Calculated properties

formula; space group; case; functional; result; measured
Hf4GeAlC2; P-6m2; -; rev-vdW-DF2; average DOS within approximately ±0.2 eV of the Fermi level 0.362 states/eV per atom; -
HfPdSi2; Pmc2_1, orthorhombic; -; DFT-PBE; average DOS within approximately ±0.2 eV of the Fermi level 0.358 states/eV per atom; -
V2Se5; I4/mmm, tetragonal; -; DFT-r2SCAN; average DOS within approximately ±0.2 eV of the Fermi level 0.704 states/eV per atom; -
Ni; I4/mmm, tetragonal; under 8 GPa; WC; "average DOS within approximately ±0.2 eV of the Fermi level 1.312 states/eV per atom; Fermi velocity averaged over the Fermi surface 3.418 10⁵ m/s; spin polarization near the Fermi level -56.78 %; largest atomic spin magnetic moment 0.594 Bohr magnetons"; Ni (Fm-3m) at ambient pressure: ordered moment 0.6 μB (for Ni, reduced to saturation at 0 K)
Nb2W3C2N3; P-6m2, hexagonal; -; WC; average DOS within approximately ±0.2 eV of the Fermi level 0.266 states/eV per atom; -
AsRuO3; R3m, rhombohedral; (0001)-plane biaxial strain: +1.6%, cell clamped out of plane; DFT-PBEsol; "average DOS within approximately ±0.2 eV of the Fermi level 0.634 states/eV per atom; ΔE vs. the undeformed cell 6.684 meV/atom; mean biaxial stress (tension positive) 5.003 GPa"; -
TaTi3; Fm-3m, cubic; -; DFT-PBE; "average DOS within approximately ±0.2 eV of the Fermi level 1.988 states/eV per atom; Fermi velocity averaged over the Fermi surface 2.667 10⁵ m/s; spin polarization near the Fermi level 11.27 %; largest atomic spin magnetic moment 0.552 Bohr magnetons; polycrystalline shear modulus in the Voigt-Reuss-Hill approximation 18.78 GPa; E_Hill 53.64 GPa"; -
YNbCoAu; Amm2, orthorhombic; under 3 GPa; rSCAN; "average DOS within approximately ±0.2 eV of the Fermi level 0.465 states/eV per atom; Fermi velocity averaged over the Fermi surface 3.792 10⁵ m/s"; -
WC-type NbN; P-6m2, hexagonal; biaxial ε_∥ = +0.5%, (0001) plane; LDA+SOC; average DOS within approximately ±0.2 eV of the Fermi level 0.124 states/eV per atom; -
TaAsCl; -; isolated sheet; DFT-PBE; average DOS within approximately ±0.2 eV of the Fermi level 0.532 states/eV per atom; -
WHfO4; Cmmm, orthorhombic; -; DFT-r2SCAN; average DOS within approximately ±0.2 eV of the Fermi level 0.746 states/eV per atom; -
1T-TiSe2; -; -; DFT (LDA); "average DOS within approximately ±0.2 eV of the Fermi level 0.311 states/eV per atom; Fermi velocity averaged over the Fermi surface 4.199 10⁵ m/s"; -